{"formula": "KY2CuSe4", "sg": "Cmcm", "xc": "r²SCAN", "computed smallest valence-to-conduction band separation at the same k-point [eV]": 1.24}
{"formula": "hexagonal Zr₃Cr₂Ga₃", "sg": "P6₃/mcm", "xc": "GGA-PBEsol", "density [g/cc]": 7.30, "Fermi-level density of states [per eV per atom]": 0.58}
{"formula": "CaGdBi", "sg": "P63/mmc", "xc": "GGA-PBE", "ΔHf [eV per atom]": -0.57}
{"formula": "KVMoO6", "sg": "Cm", "xc": "PBEsol, from the elastic constants", "polycrystalline longitudinal sound velocity [km/s]": 4.46, "polycrystalline shear wave velocity vs [km/s]": 2.47, "Debye characteristic temperature from elastic data [K]": 312}
{"formula": "WAsOF7", "sg": "P1", "xc": "r2SCAN+D4", "density [g/cc]": 4.55, "E_compound − E_competing phases [meV per atom]": 18}
{"formula": "hexagonal Sc₂TiBe₃Si₃", "sg": "P6̄2m", "xc": "r²SCAN", "computed Eg [eV]": 0.00}
{"formula": "hexagonal YAlO₃", "sg": "P6₃cm", "xc": "r²SCAN", "V/N [Å3/atom]": 11.7, "experiment": "YAlO3 (P63/mmc): volume 12.34 Å³/atom (diffraction)"}
{"formula": "rhombohedral FeCl₃", "sg": "R3̄c", "xc": "r2SCAN+U+rVV10", "site magnetic moment (max.) [μB]": 4.01, "magnetic polarization J [T]": 0.00, "FM stabilisation energy against the most favourable competing order [meV per magnetic atom]": -130, "experiment": "FeCl3 (R-3): ordered moment 4.3 μB (for Fe, 4.2 K, neutron diffraction)"}